## MoTiCa₂O₆ [No. 87]
PBE results
volume per atom: 11.8 A^3/atom

## ZnSnO2 [P4mm], at 2 GPa
PBEsol+U+D3(BJ) results
volume per atom: 14.7 A^3/atom

## ZrTaNb2N4 [Pmm2], -1.2% biaxial strain in the (001) plane
SevenNet-l3i5 (machine-learned potential) results
volume per atom: 11.0 A^3/atom

## CsCl-type HfPt
MACE-MPA-0 (machine-learned potential) results
volume per atom: 18.5 A^3/atom
experiment: volume = 16.85 Å³/atom (diffraction)

## GaInO₃ [No. 161], [0001] axis strained uniaxially by +1.5%
MACE-MPA-0 (machine-learned potential) results
volume per atom: 11.5 A^3/atom
experiment: unstrained GaInO3 (P63/mmc): volume = 11.42 Å³/atom (diffraction)

## NiSi₂ (nickel disilicide) [No. 140]
r2SCAN results
volume per atom: 12.2 A^3/atom
experiment: NiSi2 (Fm-3m): volume = 13.17 Å³/atom (diffraction)

## MoW₇ [No. 12], [010] axis strained uniaxially by -0.8%
PBE results
volume per atom: 16.0 A^3/atom

## Ga3AlAs4 [Fmm2]
PBEsol results
volume per atom: 23.0 A^3/atom

## Pb4Zn2Se4TeS [Amm2]
PBEsol results
volume per atom: 26.2 A^3/atom

## Nb₂LiKO₆ [No. 155], external pressure of 16 GPa
SevenNet-0 (machine-learned potential) results
volume per atom: 11.3 A^3/atom

## TaVGe₄ [No. 26]
rSCAN results
volume per atom: 16.0 A^3/atom

## Sn5Ge3Si2 [Cm], +1% biaxial strain in the (001) plane
PBE results
volume per atom: 29.5 A^3/atom

## SnO₂ (tin dioxide) [No. 152]
PBE results
volume per atom: 17.5 A^3/atom
experiment: SnO2 (P42/mnm): volume = 11.92 Å³/atom (diffraction)

## SnTi₂MnO₆ [No. 146]
PBEsol results
volume per atom: 11.3 A^3/atom

## Ti8CN7 [Cmmm], +3% biaxial strain in the (001) plane
r2SCAN results
volume per atom: 10.1 A^3/atom

## Cu₄Pt [No. 166]
PET-OMat-S (machine-learned potential) results
volume per atom: 12.8 A^3/atom